nitrogen [C2/m], at 0.5 GPa | HSE06+BSE | E_b (lowest direct exciton) 6.046 eV | lowest dipole-allowed exciton energy 7.591 eV | index of refraction at 589 nm (excitons included) 1.427; vs observed: N2 (solid) at ambient pressure: refractive index = 1.22 (4 K)
PdTa [P4/nmm], -1% [100] uniaxial strain | hybrid DFT (HSE06) | computed bandgap 0.00 eV
Ru4Fe3Si [I4/mmm] | DFT (PBEsol) | electronic DOS in a window of about ±0.4 eV centered on the Fermi energy 0.856 states/eV per atom | maximum atom-resolved spin moment 2.662 μ_B
TiNiCu4Al2 [Pmmm] | DFT (PBEsol) | V/N 12.6 Å^3/atom
C7H7N5O2S [P-1], at 1.5 GPa | r2SCAN+D3(BJ) | V/N 9.5 Å^3/atom; vs observed: C7H7N5O2S (P-1) at ambient pressure: volume = 10.99 Å³/atom (296 K, diffraction)
AuCuCs2Cl6 [I4/mmm] | WC (remark: without LO-TO splitting) | highest-frequency Γ mode without LO–TO splitting 346 cm⁻¹
KB3S5 [P1] | DFT (r2SCAN) | electron band mass 1.06 m0
AuHfB4 [P6/mmm] | MS2 | computed bandgap 0.00 eV
C7H5N3O6 [P-1] | rVV10 (remark: doubtful: the cell isn't fully relaxed) | electron band mass 3.97 m0
hcp argon | HSE06+D3 | mass per unit volume 1.564 g/cm3; vs observed: Ar (fcc, Fm-3m): density = 1.77 g/cm³
PdPtSi2 [P4mm], +1% uniaxial strain along [100] | HSE03 | electronic DOS in a window of about ±0.2 eV centered on the Fermi energy 0.149 states/eV per atom | strain energy E_s 0.106 meV per atom | uniaxial tensile stress (negative in compression) 0.446 GPa
SrNa2Se2 [P-3m1], under biaxial strain of +1% in the (11-20) plane | hybrid DFT (HSE06) | unit-cell edge length a 4.643 angstrom | unit-cell edge length c 7.603 angstrom | mass per unit volume 3.441 g/cm3 | nearest-neighbor distance averaged over all atoms 2.933 angstrom | shortest Se–neighbor distance in the first coordination shell 2.869 angstrom | longest Se bond length in the first coordination shell 3.217 angstrom
CdPt4U [F-43m] | MS1 (remark: not the ground state) | magnetic moment 0.27 μB per atom
Cd4Sb2S [I4/mmm] | hybrid DFT (HSE06) | computed bandgap 0.00 eV
ordered P4Se0.5S2.5 [C2/m] | mBEEF | electronic DOS in a window of about ±0.4 eV centered on the Fermi energy 0.134 states/eV per atom
C7H13ClN2O5 [P2_1/c] | DFT (LDA) | computed minimum vertical band gap 4.116 eV